DFT results

GFN1-xTB (tight binding) run on SiC [P-6m2] finished: V/N = 9.8 Å³/atom; vs expt.: SiC (R3m): volume = 10.33 Å³/atom (diffraction)
PET-OMAD-S (machine-learned potential) run on LiAgNb2O6 [No. 146], (0001) in-plane biaxial strain of +2.4% finished: V/N = 12.4 Å³/atom
SevenNet-0 (machine-learned potential) run on InGaAsSb [No. 31] finished: V/N = 29.5 Å³/atom
DFT (PBEsol) run on Cd3ZnS3Se [No. 6] finished: V/N = 24.2 Å³/atom
PET-OMat-S (machine-learned potential) run on WMo2Pt6 [No. 12], [001] axis strained uniaxially by -1.6% finished: V/N = 15.3 Å³/atom
DFT (PBE) run on ZnSiN2 [No. 156], pressure: 3 GPa finished: V/N = 10.6 Å³/atom
DFT-LDA run on ZrNiSi2 [No. 31], (001) in-plane biaxial strain of +0.8% finished: V/N = 13.8 Å³/atom
PET-OMat-S (machine-learned potential) run on MnCd2Zn3O6 [No. 156] finished: V/N = 14.2 Å³/atom